* HfSSe (P3m1): LDA (VWN) theoretical minimum direct band gap 1.420 eV
* YScTa2O8 (P2), -1.6% biaxial strain in the (001) plane: SevenNet-l3i5 (machine-learned potential) E$_{strain}$ 5.120 meV per atom, mean in-plane normal stress in the tension-positive convention -4.139 GPa
* monoclinic InScY$_2$N$_4$ (C2/m), under uniaxial strain of -1.2% in the [001] direction: PET-MAD-S 1.6+D3(BJ) (machine-learned potential) average volume per atom 13.1 A^3/atom
* wurtzite MgS: PBEsol ρ$_{calc}$ 2.075 g/cm^3, mean nearest-neighbour distance 2.445 Å, lattice parameter along the a axis 4.028 Å, unit-cell parameter c 6.420 Å, average Mg-site bond length (4 nearest neighbors) 2.447 Å; vs experimental value: MgS (NaCl type, Fm-3m): density = 2.66 g/cm³
* PdNiGe2 (Pmn21), +1.5% biaxial strain in the (001) plane: r2SCAN lattice parameter along the a axis 3.576 Å, unit cell dimension b 5.635 Å, unit-cell parameter c 5.954 Å, ρ$_{calc}$ 8.592 g/cm^3, mean nearest-neighbour distance 2.419 Å, shortest Pd nearest-neighbour distance 2.410 Å
* Ta2W3CN4 (P3m1): r2SCAN+rVV10 theoretical bandgap 0.00 eV
* CuFeSe2 (R-3m), started as R-3m: PET-OMat-S (machine-learned potential) average volume per atom 16.9 A^3/atom; vs experimental value: CuFeSe2 (P-42c): volume = 21.12 Å³/atom (diffraction)
* WVS4 (P-6m2), +1.5% biaxial strain in the (10-10) plane: PBE+D3(BJ) mean density of states in a window of roughly ±0.2 eV centred on E$_F$ 0.291 states/eV per atom, DOS spin polarization near E$_F$ -38.89 %, maximum site-projected spin moment 0.634 μB, E$_{strain}$ 3.250 meV per atom, mean in-plane normal stress in the tension-positive convention 1.961 GPa
* cubic AuCu$_3$ (Pm-3m), with the lattice vectors of Ag$_3$Au: revPBE (remark: doubtful) mean magnitude of the group velocity on the Fermi surface 8.159 10⁵ m/s
* PtPbCSn (P3m1): rev-vdW-DF2 ρ$_{calc}$ 10.43 g/cm^3, mean nearest-neighbour distance 2.374 Å, lattice parameter along the a axis 3.654 Å, unit-cell parameter c 14.68 Å, mean distance between the Pt site and its first-shell neighbors 2.658 Å
* cubic Fe$_3$Cr$_3$C (Fd-3m): PBE total magnetic moment per atom 0.19 μB per atom
* Be5Hf (P6/mmm), +1.5% shear strain between [1-100] and [0001]: LDA mean density of states in a window of roughly ±0.2 eV centred on E$_F$ 0.226 states/eV per atom, E$_{strain}$ 1.191 meV per atom, σ$_{shear}$ 2.623 GPa
* tetragonal PdIr$_2$ (I4/mmm), under uniaxial strain of -1.5% in the [001] direction: PBE minimum optical phonon frequency ω$_{min}$ at the Γ point (imaginary modes negative) 124.8 cm-1
* hexagonal InP (P-6m2): vdW-DF-cx incompressibility 64 GPa; vs experimental value: InP (zincblende, F-43m): bulk modulus = 72.3 GPa
* B2 ZnCu: WC mean density of states in a window of roughly ±0.2 eV centred on E$_F$ 0.245 states/eV per atom, mean magnitude of the group velocity on the Fermi surface 13.50 10⁵ m/s
* hexagonal Ru$_6$ZrSrSi$_4$ (P6/mmm), 4 GPa: MACE-MPA-0 (machine-learned potential) average volume per atom 16.0 A^3/atom
* SnZrHfSe$_6$, sheet, biaxial strain ε$_∥$ = +1.5%: LDA electron affinity 5.63 eV
* Sn5Si7 (P3m1), +1.6% biaxial strain in the (10-10) plane: PBE E$_{strain}$ 3.508 meV per atom, mean in-plane normal stress in the tension-positive convention 1.599 GPa
* MoNbS$_3$Se, sheet, biaxial strain ε$_∥$ = +0.5%: PBEsol (remark: doubtful) electron work function 5.96 eV
* triclinic In$_4$P$_3$Cl$_3$ (P-1), (001) in-plane biaxial strain of +2%, no out-of-plane cell relaxation: PBE+D3(BJ) mean density of states in a window of roughly ±0.2 eV centred on E$_F$ 0.381 states/eV per atom, E$_{strain}$ 4.555 meV per atom, mean in-plane normal stress in the tension-positive convention 1.493 GPa
* rhombohedral Zn$_2$STe (R3m): RPBE Debye temperature (elastic) 249.4 K
* orthorhombic Mo$_3$WSe$_8$ (Pmm2): GFN1-xTB (tight binding) (remark: doubtful: it relaxed to a cell whose proportions differ from the given one's by over 8%) average volume per atom 19.7 A^3/atom
* GeSi2N4 (Pm): PBE hole conductivity effective mass (directional harmonic mean) 1.189 m0
* beta-Si$_3$N$_4$, under uniaxial strain of -0.8% in the [0001] direction: PBE average volume per atom 10.6 A^3/atom; vs experimental value: unstrained Si3N4 (P63/m): volume = 10.39 Å³/atom (150 K, diffraction)